Calculations on Zr3SSe3Te2 (P3m1) with r2SCAN+SOC yield a density of states within about 0.4 eV of the Fermi energy of 0.215 states/eV per atom.
With HISS, we obtain for GeBi2Te4 (R-3m) a calculated largest eigenvalue gap in the neighborhood of the Fermi level of 1.129 eV and a calculated electronic gap between occupied and empty levels of 1.129 eV. Experimentally, GeBi2Te4 (R-3m) has a band gap of 0.18 eV.
Calculations on a sheet of Na2PdCl6 (R-3) (4 layers) with HSE06+D3 (remark: doubtful: the cell may not be fully relaxed) yield a height difference Δz between the highest and lowest atoms of 19.04 Å and a mean interlayer spacing ⟨d⟩ of 5.446 Å.
Calculations on TiNb2Mo5 (I4/mmm) with DFT-LDA yield a density of states within about 0.4 eV of the Fermi energy of 0.789 states/eV per atom.
With GGA-PBEsol, we obtain for a substitutional Re impurity at the Mn site in MnPt4PdAs (P4/mmm) (sublattice concentration 1/4) an a-axis lattice constant of 3.932 Å, a lattice parameter c of 7.003 Å, an average distance from the impurity site to the 12 nearest atoms of 2.736 Å and a ΔV_atom/V_atom of 0.543 %.
With HSE, we obtain for LaNiGa (P63/mmc) a density of states within about 0.2 eV of the Fermi energy of 0.753 states/eV per atom.
Calculations on a neutral Li-on-Al antisite defect in LiZn2AlO4 (I-42m) (40 atoms/cell) with r2SCAN+D3(BJ)-ATM yield a total spin magnetic moment of the cell of 2 μ_B and a largest local magnetic moment (spin contribution) of 0.265 μ_B.
Calculations on Fe3Co3Ni4 (P3m1) with rVV10 yield a density of states within about 0.4 eV of the Fermi energy of 1.188 states/eV per atom, a near-EF spin polarization of -32.54 % and a largest local magnetic moment (spin contribution) of 2.268 μ_B.
Calculations on K2MnCl4Br2(101) (I4/mmm) (slab thickness = 22.6 Å) with HSE yield a net magnetization of 0.33 μB/atom.
With GGA-PBEsol, we obtain for Heusler Co2MnGa(110) (slab thickness = 8.0 Å) a net magnetization of 1.08 μB/atom.
Calculations on a neutral Fe-on-Hf antisite defect (8-fold site) in Hf4FeZn3 (P4/mmm) (32-atom cell, μi = μi(pure element)) with MACE-MPA-0 (machine-learned potential) yield a formation energy E_f of 1.07 eV.
Calculations on Y2OS2(001) (P21/c) (slab thickness = 10.1 Å) with GAM (remark: doubtful: it includes the strain energy of another functional's geometry) yield a surface formation energy of 0.65 J/m2.
Calculations on a neutral Ti vacancy (site 1 of 2) in Zr2Ti2CrN5 (R3m) (40-atom cell, from the pure elements) with r²SCAN yield a formation energy E_f of 3.53 eV.
Calculations on a substitutional F impurity at the O site in quadruple perovskite LaRu4Cu3O12 (sublattice concentration 1/24) with HSE (remark: doubtful: the cell isn't fully relaxed) yield an energy of substitution of -0.94 eV.
With GGA-PBEsol, we obtain for ZnSnSb2 (zinc tin antimonide) (I-42d) a polycrystalline shear modulus in the Voigt-Reuss-Hill approximation of 23.66 GPa, a Hill Young's modulus EH of 60.83 GPa, a c11 of 68.52 GPa, a c12 of 36.94 GPa, a c13 of 36.18 GPa and a c33 of 69.50 GPa.
Calculations on Fe4IrAl5(110) (P4/mmm) (slab thickness = 6.1 Å) with r²SCAN yield a density of states within about 0.2 eV of the Fermi energy of 0.562 states/eV per atom, a near-EF spin polarization of -36.34 % and a largest local magnetic moment (spin contribution) of 2.770 μ_B.
With vdW-DF, we obtain for Li2RuSnO6(100) (Pnn2) (slab thickness = 7.4 Å) a density of states within about 0.2 eV of the Fermi energy of 0.297 states/eV per atom and a near-EF spin polarization of -13.20 %.
Calculations on a substitutional Hf impurity at the Mo site in ordered W0.5Mo0.5Si (P4mm) (sublattice concentration 1/8) with r²SCAN yield an a-axis lattice constant of 3.193 Å, a lattice parameter c of 5.547 Å, an average distance from the impurity site to the 14 nearest atoms of 2.870 Å and a ΔV_atom/V_atom of 1.306 %.
Calculations on a substitutional Hf impurity at the vanadium site in VAl2B2O7 (R32) (sublattice concentration 1/4) with MN15 (remark: doubtful: the run may have ended in a false, metastable or unconverged electronic or spin state) yield a calculated electronic gap between occupied and empty levels of 0.000 eV.
Calculations on Sr3NiIrO6 (R-3c) with AK13 yield a largest local magnetic moment (spin contribution) of 1.598 μ_B. When it is measured, the ordered moment is 1.5 μB (rhombohedral chain structure (K4CdCl6-type), for Ni, 2 K, neutron powder diffraction).
With GGA-PBEsol, we obtain for the (111) surface of Mn8N (Fm-3m) (8.2 Å film) (remark: doubtful) an average nearest-neighbor distance of 2.003 Å, a vertical distance between the film's topmost and bottommost nuclei of 6.228 Å and a shortest interatomic contact of 1.857 Å.
With AM05, we obtain for Nb2TiVS6O2 (C2/m) (remark: doubtful: it includes the strain energy of another functional's geometry) an enthalpy of mixing ΔH_mix from the Cmmm end members Nb2TiVO8 and Nb2TiVS8 of 105.4 meV atom⁻¹.
Calculations on a substitutional Zn impurity at the In site in ordered PdIn0.75Al0.25 (R3) (sublattice concentration 1/12) with HSE (remark: doubtful) yield an energy of substitution of 0.39 eV.
Calculations on Bi4YIn3O12 (P1) with r²SCAN yield a mean interatomic distance between yttrium and its 6 nearest neighbouring atoms of 2.265 Å.